Relaxed structures from a DFT study of Ru on Cd's site in CdSe (P63mc)

They can include metastable forms and reference structures, such as a clean host or a free molecule. Learned potentials proposed many of the starting structures, and made any amorphous part.

A periodic cell (Cd23RuSe24, charge +1, net moment 1 μB), relaxed in DD-RSH-CAM:
48
Lattice="8.6326 0 -7.0431 -4.3163 7.476 -7.0431 4.3163 7.476 7.0431" pbc="T T T"
Se 2.148 8.741 -7.967
Se 6.433 8.749 -7.992
Se 4.272 4.979 -7.915
Cd 6.524 13.714 -7.069
Cd 4.373 2.517 -6.987
Cd 2.128 6.247 -7.024
Cd 6.363 6.292 -7.035
Cd 8.62 9.917 -7.027
Cd 4.299 10.001 -7.027
Se 8.623 2.536 -4.702
Se 2.116 6.231 -4.369
Se 6.44 6.258 -4.399
Se 8.665 9.947 -4.369
Se 0.006 9.964 -4.429
Se 4.319 9.974 -4.387
Se 6.49 13.714 -4.427
Se 4.3 2.492 -4.345
Se -2.145 6.21 -4.341
Cd 6.489 1.25 -3.577
Cd 8.61 5.015 -3.582
Cd -2.17 8.739 -3.608
Cd 4.292 5.007 -3.519
Cd 2.158 8.724 -3.508
Cd 6.483 8.741 -3.499
Cd 0.021 12.439 -3.521
Cd 8.622 12.448 -3.52
Cd 4.329 12.477 -3.534
Cd 0.002 4.954 -3.439
Se 4.283 4.967 -0.869
Se 8.656 5.014 -0.927
Se 2.155 8.67 -0.857
Se 6.553 8.712 -0.854
Se 0.004 12.406 -0.875
Se 4.318 12.446 -0.887
Se 1.996 1.18 -0.785
Se 11.041 8.864 -0.762
Se -0.102 4.869 -0.719
Ru 0.087 2.535 -0.069
Cd 4.275 2.468 -0.028
Cd 6.463 6.206 -0.008
Cd 4.346 9.939 -0.04
Cd 2.151 6.199 0.071
Cd 2.155 13.585 0.063
Se 6.477 6.227 2.643
Se 4.351 9.988 2.626
Se 2.176 6.259 2.712
Cd 6.452 8.698 3.542
Cd 2.226 8.768 3.548

A periodic cell (Cd23RuSe24, charge -1, net moment 3 μB), relaxed in DD-RSH-CAM:
48
Lattice="8.6326 0 -7.0431 -4.3163 7.476 -7.0431 4.3163 7.476 7.0431" pbc="T T T"
Cd 4.327 4.999 -10.568
Cd 6.437 8.751 -10.565
Se 4.309 4.971 -7.916
Se 2.149 8.717 -7.91
Se 6.468 8.709 -7.908
Cd 6.514 6.189 -7.071
Cd -2.165 6.283 -7.052
Ru 8.619 2.48 -7.043
Cd 2.155 6.219 -7.046
Cd 4.311 9.957 -7.032
Cd 8.626 9.967 -7.047
Se 8.639 2.496 -4.451
Se 4.322 2.488 -4.397
Se -2.141 6.241 -4.393
Se 2.167 6.232 -4.397
Se 6.49 6.229 -4.404
Se 0.003 9.971 -4.394
Se 4.324 9.974 -4.382
Se 8.646 9.975 -4.397
Se 6.48 13.718 -4.401
Cd 2.168 1.261 -3.466
Cd 6.523 1.278 -3.526
Cd 8.645 4.938 -3.525
Cd 0.005 4.989 -3.475
Cd 4.333 4.981 -3.525
Cd 2.156 8.724 -3.518
Cd 6.493 8.714 -3.527
Cd 10.806 8.727 -3.476
Cd 4.327 12.479 -3.521
Se -0.001 4.907 -0.858
Se 4.308 4.978 -0.872
Se 8.625 4.974 -0.865
Se 2.151 8.708 -0.872
Se 6.465 8.716 -0.878
Se 10.832 8.747 -0.857
Se -0.004 12.459 -0.868
Se 4.301 12.458 -0.873
Se 2.094 1.279 -0.849
Cd 4.271 2.461 -0.017
Cd 2.107 6.195 -0.009
Cd 6.462 6.22 0.002
Cd 10.778 6.272 -0.025
Cd 8.661 9.929 -0.014
Cd 4.307 9.963 0.005
Se 2.159 6.24 2.65
Se 4.325 9.975 2.639
Se 6.477 6.244 2.651
Cd 4.316 4.989 3.524

A periodic cell (Cd23RuSe24, charge +4, net moment 2 μB), relaxed in DD-RSH-CAM:
48
Lattice="8.6326 0 -7.0431 -4.3163 7.476 -7.0431 4.3163 7.476 7.0431" pbc="T T T"
Cd 2.033 8.625 -10.539
Se 6.471 8.752 -7.951
Se 4.297 4.971 -7.944
Se 2.175 8.725 -7.945
Ru 8.62 2.489 -7.038
Cd 2.16 6.242 -7.008
Cd 6.308 6.314 -7.03
Cd 4.32 9.983 -7.003
Cd 8.64 9.954 -6.999
Cd 0.152 10.078 -7.007
Cd 6.481 13.552 -7.018
Cd 4.178 2.582 -6.948
Se 8.643 2.477 -4.75
Se 6.461 6.239 -4.44
Se 2.15 6.251 -4.366
Se 8.618 9.949 -4.359
Se 0.018 9.98 -4.421
Se 4.314 9.978 -4.387
Se 6.479 13.7 -4.426
Se 4.312 2.521 -4.337
Se -2.174 6.214 -4.33
Cd 0.027 4.943 -3.688
Cd 4.313 5.035 -3.537
Cd 8.598 5.144 -3.501
Cd -2.002 8.667 -3.501
Cd 2.178 8.734 -3.51
Cd 6.449 8.729 -3.517
Cd 0.05 12.436 -3.5
Cd 4.328 12.447 -3.506
Cd 8.597 12.432 -3.533
Se 4.318 5.002 -0.905
Se 8.611 4.986 -0.904
Se 2.125 8.694 -0.872
Se 6.511 8.688 -0.877
Se 0.007 12.448 -0.875
Se 4.328 12.497 -0.868
Se 0.014 4.642 -0.764
Se 11.051 8.892 -0.751
Se 1.861 1.419 -0.743
Cd 4.324 9.961 -0.094
Cd 6.472 6.23 0.05
Cd 2.315 6.297 0.103
Cd 2.151 13.524 0.104
Se 4.307 9.95 2.585
Se 2.188 6.196 2.708
Se 6.492 6.22 2.689
Cd 2.16 8.73 3.37
Cd 6.444 8.715 3.363

A periodic cell (Cd23RuSe24, charge -2), relaxed in DD-RSH-CAM:
48
Lattice="8.6326 0 -7.0431 -4.3163 7.476 -7.0431 4.3163 7.476 7.0431" pbc="T T T"
Cd 4.347 5.053 -10.554
Se 2.097 8.751 -7.962
Se 4.284 4.991 -7.903
Se 6.469 8.651 -7.829
Cd 4.386 2.469 -7.058
Cd -2.142 6.338 -7.052
Cd 6.55 6.102 -7.044
Cd 2.119 6.255 -7.031
Cd 4.278 9.959 -7.046
Ru 8.347 2.311 -6.714
Se 4.325 2.455 -4.387
Se -2.085 6.238 -4.364
Se 2.111 6.205 -4.362
Se 6.486 6.217 -4.369
Se 0.074 9.98 -4.41
Se 4.333 9.993 -4.381
Se 8.638 10.032 -4.421
Se 6.533 13.803 -4.438
Se 8.877 2.614 -4.349
Cd 6.635 1.385 -3.604
Cd 6.507 8.728 -3.55
Cd 4.366 12.531 -3.568
Cd 4.305 4.964 -3.524
Cd 2.192 8.704 -3.492
Cd 8.677 5.062 -3.41
Cd -2.031 8.714 -3.419
Cd 2.13 1.282 -3.311
Cd -0.023 4.904 -3.328
Se 10.89 8.83 -1.034
Se 4.266 4.937 -0.865
Se 6.517 8.704 -0.902
Se 0.027 12.462 -0.886
Se 4.289 12.473 -0.914
Se 8.656 5.033 -0.774
Se 2.13 8.6 -0.845
Se 1.748 1.395 -0.674
Se -0.087 4.516 -0.692
Cd 10.86 6.365 -0.065
Cd 4.316 9.944 -0.087
Cd 4.134 2.387 -0.04
Cd 1.986 6.04 -0.019
Cd 6.41 6.218 0.02
Cd 0.004 9.966 -0.029
Se 2.181 6.258 2.631
Se 4.397 9.995 2.558
Se 6.492 6.301 2.671
Cd 2.214 8.782 3.384
Cd 4.346 5.004 3.508

A periodic cell (Cd23RuSe24, charge -2, net moment 2 μB), relaxed in DD-RSH-CAM:
48
Lattice="8.6326 0 -7.0431 -4.3163 7.476 -7.0431 4.3163 7.476 7.0431" pbc="T T T"
Cd 6.444 8.757 -10.553
Cd 4.346 5.009 -10.543
Se 4.303 4.967 -7.896
Se 2.131 8.704 -7.897
Se 6.456 8.698 -7.895
Ru 8.619 2.472 -7.028
Cd 2.132 6.202 -7.03
Cd 6.502 6.182 -7.039
Cd -2.173 6.261 -7.046
Cd -0.063 9.927 -7.03
Cd 4.292 9.95 -7.038
Cd 8.611 9.959 -7.032
Se 4.334 2.497 -4.391
Se 8.645 2.502 -4.44
Se 2.177 6.238 -4.382
Se 6.502 6.235 -4.379
Se -2.13 6.25 -4.387
Se 0.01 9.976 -4.373
Se 4.335 9.979 -4.384
Se 8.667 9.986 -4.382
Se 6.499 13.728 -4.384
Cd 2.186 1.266 -3.452
Cd 6.524 1.286 -3.508
Cd 8.663 4.944 -3.508
Cd 0.018 5.002 -3.457
Cd 4.342 4.988 -3.502
Cd 2.175 8.736 -3.505
Cd 6.508 8.734 -3.524
Cd 4.341 12.484 -3.522
Cd 10.828 8.741 -3.445
Se 4.286 4.962 -0.853
Se 8.616 4.974 -0.852
Se 2.139 8.702 -0.857
Se 6.451 8.709 -0.872
Se 4.291 12.437 -0.87
Se -0.018 12.455 -0.858
Se 2.09 1.262 -0.836
Se -0.015 4.904 -0.841
Se 10.826 8.747 -0.832
Cd 2.092 6.191 0.014
Cd 6.445 6.215 0.005
Cd 10.771 6.267 -0.004
Cd 4.293 9.95 0.029
Cd 8.641 9.923 -0.004
Se 2.168 6.255 2.667
Se 6.488 6.25 2.657
Se 4.344 9.987 2.664
Cd 4.329 5.001 3.533

A periodic cell (Cd23RuSe24, net moment 2 μB), relaxed in DD-RSH-CAM:
48
Lattice="8.6326 0 -7.0431 -4.3163 7.476 -7.0431 4.3163 7.476 7.0431" pbc="T T T"
Cd 4.309 5.007 -10.564
Se 2.141 8.743 -7.952
Se 4.258 4.984 -7.913
Se 6.449 8.712 -7.918
Cd 4.373 2.488 -7.042
Ru 8.6 2.463 -7.005
Cd 6.409 6.226 -7.03
Cd 2.118 6.252 -7.023
Cd 4.3 9.988 -7.032
Se 8.754 2.575 -4.49
Se 4.329 2.473 -4.383
Se -2.134 6.22 -4.358
Se 2.123 6.22 -4.367
Se 6.459 6.235 -4.38
Se 0.04 9.966 -4.405
Se 4.326 9.986 -4.384
Se 8.633 9.988 -4.406
Se 6.501 13.763 -4.438
Cd 6.573 1.314 -3.575
Cd 4.302 4.975 -3.527
Cd 8.636 5.019 -3.496
Cd -2.119 8.73 -3.522
Cd 2.181 8.716 -3.497
Cd 6.486 8.728 -3.522
Cd 0.021 12.456 -3.527
Cd 4.347 12.501 -3.549
Cd 2.156 1.24 -3.446
Cd -0.012 4.938 -3.436
Se 10.926 8.838 -0.952
Se 4.276 4.953 -0.871
Se 8.648 5.023 -0.852
Se 6.52 8.709 -0.877
Se -0.002 12.435 -0.88
Se 4.31 12.445 -0.897
Se 2.009 1.21 -0.785
Se -0.124 4.82 -0.768
Se 2.149 8.65 -0.849
Cd 10.834 6.314 -0.055
Cd 4.248 2.445 -0.014
Cd 2.076 6.132 0.016
Cd 6.437 6.215 -0.001
Cd -0.007 9.943 -0.01
Cd 4.333 9.94 -0.039
Cd 2.159 13.653 0.033
Se 6.482 6.247 2.648
Se 4.366 9.975 2.607
Se 2.172 6.24 2.659
Cd 2.188 8.757 3.438

A periodic cell (Cd23RuSe24, net moment 4 μB), relaxed in DD-RSH-CAM:
48
Lattice="8.6326 0 -7.0431 -4.3163 7.476 -7.0431 4.3163 7.476 7.0431" pbc="T T T"
Cd 4.318 5.001 -10.562
Se 4.282 4.971 -7.913
Se 2.142 8.72 -7.918
Se 6.454 8.713 -7.916
Ru 8.619 2.475 -7.024
Cd 2.127 6.229 -7.029
Cd 6.438 6.218 -7.042
Cd 8.62 9.95 -7.049
Cd 4.3 9.974 -7.034
Se 4.331 2.489 -4.388
Se 8.669 2.515 -4.438
Se -2.14 6.23 -4.379
Se 2.15 6.235 -4.381
Se 6.475 6.231 -4.395
Se 0.02 9.969 -4.399
Se 4.332 9.984 -4.387
Se 8.647 9.984 -4.401
Se 6.495 13.738 -4.417
Cd 2.174 1.25 -3.488
Cd 6.522 1.279 -3.528
Cd 0.006 4.97 -3.481
Cd 4.314 4.984 -3.523
Cd 8.643 5.003 -3.511
Cd -2.133 8.731 -3.52
Cd 2.18 8.727 -3.505
Cd 6.495 8.728 -3.53
Cd 0.016 12.46 -3.525
Cd 4.342 12.492 -3.541
Se 4.29 4.965 -0.871
Se 8.628 4.99 -0.867
Se 2.15 8.691 -0.859
Se 6.485 8.709 -0.883
Se 10.836 8.758 -0.894
Se -0.011 12.445 -0.877
Se 4.302 12.45 -0.889
Se 2.087 1.234 -0.837
Se -0.043 4.919 -0.83
Cd 4.28 2.466 -0.008
Cd 2.119 6.186 0.008
Cd 6.446 6.217 -0.002
Cd 10.797 6.259 -0.027
Cd 4.322 9.951 -0.022
Cd 8.645 9.953 0.006
Cd 2.149 13.677 0.016
Se 6.481 6.245 2.646
Se 4.349 9.977 2.631
Se 2.17 6.239 2.655
Cd 2.185 8.746 3.492

A periodic cell (Cd23RuSe24, charge +2, net moment 2 μB), relaxed in DD-RSH-CAM:
48
Lattice="8.6326 0 -7.0431 -4.3163 7.476 -7.0431 4.3163 7.476 7.0431" pbc="T T T"
Se 2.149 8.738 -7.971
Se 6.435 8.764 -7.995
Se 4.293 4.976 -7.927
Cd 6.523 13.649 -7.058
Cd 4.352 2.535 -6.974
Cd 2.15 6.243 -7.027
Cd 6.346 6.317 -7.028
Cd 8.626 9.924 -7.018
Cd 4.295 10.007 -7.025
Se 8.614 2.563 -4.733
Se 0.009 9.971 -4.454
Se 2.128 6.241 -4.374
Se 6.449 6.273 -4.408
Se 8.667 9.947 -4.366
Se 4.323 9.982 -4.393
Se 6.5 13.712 -4.434
Se 4.317 2.508 -4.34
Se -2.138 6.215 -4.344
Cd 6.471 1.226 -3.569
Cd 8.614 5.066 -3.572
Cd -2.116 8.725 -3.591
Cd 0.023 4.954 -3.487
Cd 4.305 5.029 -3.532
Cd 2.164 8.735 -3.526
Cd 6.48 8.754 -3.498
Cd 0.033 12.436 -3.527
Cd 8.63 12.446 -3.53
Cd 4.338 12.474 -3.53
Se 4.296 4.978 -0.887
Se 8.645 5.018 -0.933
Se 2.149 8.685 -0.875
Se 6.559 8.718 -0.854
Se 0.014 12.409 -0.886
Se 4.332 12.46 -0.888
Se 1.959 1.192 -0.79
Se 11.078 8.87 -0.773
Se -0.1 4.844 -0.704
Ru 0.099 2.546 -0.077
Cd 4.346 9.951 -0.057
Cd 4.3 2.497 -0.042
Cd 6.465 6.221 0.002
Cd 2.215 6.243 0.073
Cd 2.163 13.563 0.063
Se 6.487 6.226 2.65
Se 4.35 9.99 2.611
Se 2.189 6.252 2.701
Cd 6.461 8.707 3.468
Cd 2.23 8.762 3.501

A periodic cell (Cd23RuSe24, charge +2), relaxed in DD-RSH-CAM with forces of up to 0.18 eV/Å left:
48
Lattice="8.6326 0 -7.0431 -4.3163 7.476 -7.0431 4.3163 7.476 7.0431" pbc="T T T"
Se 2.145 8.744 -7.97
Se 6.462 8.717 -7.977
Se 4.287 4.981 -7.925
Cd 6.402 6.243 -7.052
Cd 6.516 13.649 -7.056
Cd 4.312 2.546 -6.966
Cd 2.138 6.252 -7.028
Cd 8.629 9.924 -7.023
Cd 4.31 9.991 -7.036
Se 8.654 2.504 -4.703
Se 2.135 6.25 -4.378
Se 6.46 6.257 -4.429
Se 0.025 9.975 -4.436
Se 4.333 9.984 -4.401
Se 8.661 9.951 -4.373
Se 6.493 13.704 -4.432
Se 4.316 2.506 -4.333
Se -2.138 6.213 -4.343
Cd 6.471 1.221 -3.569
Cd 8.619 5.06 -3.584
Cd -2.09 8.715 -3.572
Cd 0.027 4.947 -3.526
Cd 4.307 5.029 -3.532
Cd 2.179 8.74 -3.516
Cd 6.484 8.745 -3.507
Cd 0.04 12.444 -3.524
Cd 8.627 12.443 -3.526
Cd 4.333 12.472 -3.525
Se 4.325 4.995 -0.891
Se 8.65 5.001 -0.94
Se 2.149 8.669 -0.869
Se 6.538 8.718 -0.865
Se 0.016 12.422 -0.883
Se 4.291 12.504 -0.879
Se 1.904 1.378 -0.77
Se 0.016 4.714 -0.767
Se 11.015 8.867 -0.774
Cd 4.333 9.966 -0.077
Ru -0.002 2.501 -0.016
Cd 4.325 2.526 -0.022
Cd 6.486 6.223 0.007
Cd 2.223 6.221 0.073
Cd 2.124 13.65 0.067
Se 4.341 9.984 2.582
Se 6.491 6.246 2.661
Se 2.193 6.254 2.702
Cd 6.442 8.729 3.487
Cd 2.222 8.773 3.488

A periodic cell (Cd23RuSe24, charge +1, net moment 3 μB), relaxed in DD-RSH-CAM:
48
Lattice="8.6326 0 -7.0431 -4.3163 7.476 -7.0431 4.3163 7.476 7.0431" pbc="T T T"
Cd 4.302 4.996 -10.568
Se 2.147 8.746 -7.952
Se 4.268 4.988 -7.919
Se 6.453 8.727 -7.934
Cd 4.347 2.515 -7.023
Ru 8.626 2.476 -7.029
Cd 2.128 6.253 -7.015
Cd 6.373 6.264 -7.019
Cd -0.037 9.946 -7.039
Cd 8.633 9.94 -7.04
Cd 4.305 9.997 -7.024
Se 8.746 2.569 -4.539
Se 4.321 2.48 -4.372
Se -2.145 6.217 -4.358
Se 2.117 6.223 -4.361
Se 6.449 6.238 -4.387
Se 0.034 9.962 -4.404
Se 4.324 9.983 -4.384
Se 8.631 9.979 -4.394
Se 6.499 13.753 -4.442
Cd 6.522 1.279 -3.56
Cd -0.017 4.94 -3.472
Cd 4.294 4.987 -3.525
Cd 8.616 5.035 -3.507
Cd -2.108 8.715 -3.529
Cd 2.181 8.718 -3.497
Cd 6.478 8.73 -3.514
Cd 0.029 12.447 -3.526
Cd 4.345 12.491 -3.546
Se 4.277 4.957 -0.873
Se 8.645 5.024 -0.871
Se 6.53 8.707 -0.871
Se 10.947 8.843 -0.924
Se 0.006 12.43 -0.883
Se 4.322 12.455 -0.896
Se 1.999 1.219 -0.783
Se -0.111 4.825 -0.763
Se 2.153 8.656 -0.848
Cd 2.123 6.166 0.046
Cd 6.441 6.214 0.003
Cd 10.839 6.266 -0.044
Cd 4.342 9.945 -0.045
Cd 2.162 13.606 0.048
Se 6.483 6.237 2.65
Se 4.356 9.973 2.609
Se 2.171 6.229 2.681
Cd 2.185 8.751 3.412
Cd 6.46 8.704 3.555

A periodic cell (Cd23RuSe24, charge +1, net moment 5 μB), relaxed in DD-RSH-CAM:
48
Lattice="8.6326 0 -7.0431 -4.3163 7.476 -7.0431 4.3163 7.476 7.0431" pbc="T T T"
Cd 4.309 4.988 -10.565
Se 4.285 4.975 -7.919
Se 2.149 8.726 -7.93
Se 6.457 8.716 -7.933
Cd 6.487 13.697 -7.064
Cd 4.303 2.505 -7.013
Ru 8.628 2.485 -7.035
Cd 2.133 6.236 -7.022
Cd 6.411 6.235 -7.035
Cd 8.625 9.945 -7.038
Cd -0.001 9.968 -7.039
Cd 4.307 9.979 -7.027
Se 8.651 2.502 -4.508
Se 4.324 2.496 -4.373
Se -2.149 6.225 -4.372
Se 2.145 6.239 -4.377
Se 6.465 6.234 -4.403
Se 0.017 9.967 -4.402
Se 4.329 9.981 -4.387
Se 8.646 9.972 -4.388
Se 6.493 13.727 -4.424
Cd 6.481 1.246 -3.526
Cd 0.007 4.965 -3.518
Cd 4.304 4.995 -3.52
Cd 8.622 5.022 -3.524
Cd -2.116 8.716 -3.528
Cd 2.18 8.729 -3.501
Cd 6.486 8.729 -3.522
Cd 0.025 12.452 -3.523
Cd 4.342 12.482 -3.536
Se 4.297 4.972 -0.873
Se 8.631 4.991 -0.888
Se 2.148 8.687 -0.856
Se 6.497 8.708 -0.877
Se -0.005 12.44 -0.879
Se 4.304 12.468 -0.884
Se 2.055 1.278 -0.826
Se -0.022 4.874 -0.822
Se 10.876 8.785 -0.848
Cd 2.161 6.206 0.039
Cd 6.455 6.218 0.004
Cd 4.327 9.957 -0.036
Cd 2.143 13.65 0.033
Se 4.343 9.974 2.625
Se 2.169 6.231 2.678
Se 6.484 6.238 2.653
Cd 2.187 8.746 3.472
Cd 6.477 8.719 3.517

A periodic cell (Cd23RuSe24, charge +3, net moment 3 μB), relaxed in DD-RSH-CAM with forces of up to 0.12 eV/Å left:
48
Lattice="8.6326 0 -7.0431 -4.3163 7.476 -7.0431 4.3163 7.476 7.0431" pbc="T T T"
Cd 2.097 8.677 -10.575
Se 2.157 8.733 -7.956
Se 6.449 8.774 -7.983
Se 4.306 4.985 -7.939
Cd 6.519 13.606 -7.054
Cd 4.292 2.56 -6.984
Cd 2.159 6.236 -7.016
Cd 6.35 6.327 -7.043
Cd 8.641 9.94 -7.014
Cd 4.302 10.004 -7.013
Se 8.636 2.574 -4.717
Se 4.32 2.518 -4.358
Se 2.134 6.243 -4.367
Se 6.447 6.272 -4.431
Se 0.013 9.973 -4.447
Se 4.318 9.983 -4.391
Se 8.646 9.954 -4.363
Se 6.495 13.721 -4.441
Se -2.148 6.215 -4.349
Cd 0.021 4.949 -3.553
Cd -2.07 8.702 -3.561
Cd 4.311 5.034 -3.537
Cd 8.595 5.119 -3.538
Cd 2.169 8.735 -3.518
Cd 6.464 8.749 -3.505
Cd 0.046 12.433 -3.517
Cd 4.339 12.468 -3.523
Cd 8.616 12.451 -3.537
Se 4.301 4.984 -0.898
Se 8.633 5.011 -0.92
Se 2.15 8.691 -0.871
Se 6.548 8.702 -0.866
Se 0.027 12.424 -0.882
Se 4.342 12.465 -0.882
Se 1.925 1.256 -0.802
Se 11.07 8.85 -0.785
Se -0.05 4.796 -0.706
Cd 4.349 9.951 -0.059
Ru 0.046 2.518 -0.032
Cd 4.347 2.531 -0.02
Cd 6.463 6.219 0.019
Cd 2.248 6.263 0.08
Cd 2.178 13.564 0.062
Se 4.345 9.973 2.612
Se 2.19 6.223 2.703
Se 6.493 6.219 2.658
Cd 2.203 8.745 3.416
Cd 6.468 8.7 3.434

A periodic cell (Cd23RuSe24, charge +3, net moment 1 μB), relaxed in DD-RSH-CAM:
48
Lattice="8.6326 0 -7.0431 -4.3163 7.476 -7.0431 4.3163 7.476 7.0431" pbc="T T T"
Cd 2.104 8.668 -10.589
Se 2.156 8.73 -7.967
Se 6.46 8.733 -7.964
Se 4.294 4.976 -7.936
Ru 8.618 2.495 -7.041
Cd 4.249 2.565 -6.955
Cd 2.147 6.243 -7.02
Cd 6.372 6.268 -7.048
Cd 8.632 9.938 -7.015
Cd 4.307 9.99 -7.024
Cd 6.504 13.605 -7.037
Se 8.642 2.483 -4.72
Se 2.15 6.258 -4.375
Se 6.463 6.251 -4.437
Se 0.029 9.982 -4.441
Se 4.328 9.984 -4.399
Se 8.645 9.953 -4.372
Se 6.488 13.702 -4.432
Se 4.318 2.518 -4.335
Se -2.153 6.219 -4.334
Cd 0.037 4.952 -3.61
Cd 4.314 5.036 -3.533
Cd 8.617 5.113 -3.548
Cd -2.033 8.7 -3.535
Cd 2.184 8.743 -3.514
Cd 6.472 8.742 -3.516
Cd 0.049 12.443 -3.517
Cd 8.613 12.44 -3.531
Cd 4.337 12.463 -3.518
Se 4.332 5.003 -0.899
Se 8.637 4.998 -0.927
Se 2.137 8.68 -0.872
Se 6.534 8.702 -0.877
Se 0.013 12.437 -0.883
Se 4.305 12.498 -0.875
Se 0.004 4.685 -0.773
Se 11.04 8.891 -0.796
Se 1.885 1.388 -0.743
Cd 4.336 9.96 -0.089
Cd 4.39 2.563 -0.009
Cd 6.485 6.227 0.03
Cd 2.266 6.249 0.075
Cd 2.136 13.607 0.081
Se 4.34 9.975 2.578
Se 2.197 6.231 2.694
Se 6.497 6.241 2.678
Cd 6.454 8.732 3.438
Cd 2.203 8.762 3.417

A periodic cell (Cd23RuSe24, charge +1, net moment 5 μB), relaxed in HSE06:
48
Lattice="8.6326 0 -7.0431 -4.3163 7.476 -7.0431 4.3163 7.476 7.0431" pbc="T T T"
Se 4.29 4.975 -7.92
Se 2.146 8.725 -7.931
Se 6.459 8.712 -7.933
Cd 6.481 13.694 -7.059
Cd 4.303 2.503 -7.014
Ru 8.625 2.486 -7.034
Cd 2.137 6.232 -7.026
Cd 6.424 6.226 -7.039
Cd 8.623 9.948 -7.037
Cd 4.307 9.973 -7.029
Se 8.649 2.497 -4.524
Se 4.323 2.496 -4.374
Se -2.15 6.228 -4.372
Se 2.151 6.239 -4.379
Se 6.47 6.234 -4.404
Se 0.016 9.97 -4.403
Se 4.327 9.979 -4.39
Se 8.646 9.968 -4.387
Se 6.49 13.723 -4.418
Cd 6.478 1.243 -3.528
Cd 0.011 4.969 -3.522
Cd 4.311 4.997 -3.521
Cd 8.625 5.014 -3.529
Cd -2.119 8.72 -3.529
Cd 2.178 8.73 -3.505
Cd 6.485 8.729 -3.522
Cd 0.024 12.456 -3.522
Cd 4.338 12.477 -3.53
Cd 8.627 12.461 -3.522
Se 4.301 4.975 -0.876
Se 8.628 4.988 -0.89
Se 2.146 8.69 -0.861
Se 6.494 8.71 -0.876
Se -0.005 12.445 -0.877
Se 4.302 12.469 -0.88
Se 2.041 1.291 -0.822
Se -0.016 4.858 -0.823
Se 10.886 8.788 -0.838
Cd 4.314 2.496 0.003
Cd 2.163 6.209 0.035
Cd 6.46 6.221 0.007
Cd 4.322 9.959 -0.031
Cd 2.14 13.664 0.03
Se 4.338 9.974 2.629
Se 2.168 6.233 2.674
Se 6.486 6.239 2.656
Cd 2.186 8.743 3.488
Cd 6.475 8.722 3.518

A periodic cell (Cd23RuSe24, charge +1, net moment 1 μB), relaxed in HSE06 with forces of up to 0.14 eV/Å left:
48
Lattice="8.6326 0 -7.0431 -4.3163 7.476 -7.0431 4.3163 7.476 7.0431" pbc="T T T"
Se 2.2 8.741 -7.985
Se 6.479 8.693 -7.974
Se 4.263 5.005 -7.919
Cd 6.447 6.189 -7.068
Cd 8.619 9.978 -7.051
Cd 4.209 2.558 -6.976
Cd -2.173 6.231 -6.97
Cd 2.12 6.263 -7.025
Cd 0.106 10.024 -7.032
Cd 4.348 9.971 -7.028
Se 8.664 2.472 -4.708
Se 2.125 6.22 -4.369
Se 6.473 6.222 -4.426
Se 0.042 9.99 -4.397
Se 4.321 9.972 -4.388
Se 8.635 9.968 -4.396
Se 6.472 13.711 -4.432
Se 4.294 2.499 -4.34
Se -2.139 6.207 -4.33
Cd 6.492 1.251 -3.6
Cd 8.629 4.972 -3.579
Cd -2.122 8.734 -3.585
Cd 0.009 4.909 -3.494
Cd 4.314 5.006 -3.522
Cd 2.174 8.711 -3.499
Cd 6.483 8.71 -3.535
Cd 10.793 8.76 -3.496
Cd 0.032 12.473 -3.515
Cd 4.321 12.467 -3.509
Cd 8.608 12.458 -3.521
Cd 2.137 1.261 -3.445
Se 4.327 5.014 -0.874
Se 8.647 4.991 -0.922
Se 2.115 8.647 -0.855
Se 6.462 8.718 -0.887
Se 0 12.489 -0.864
Se 4.285 12.477 -0.86
Se -0.034 4.689 -0.765
Se 10.819 8.924 -0.772
Se 2.124 1.358 -0.728
Ru 0.011 2.381 -0.077
Cd 6.494 6.24 0.021
Cd 10.793 6.286 -0.031
Cd 4.279 9.95 -0.039
Cd 2.143 6.156 0.053
Se 4.322 9.936 2.626
Se 2.168 6.248 2.694
Se 6.492 6.265 2.672
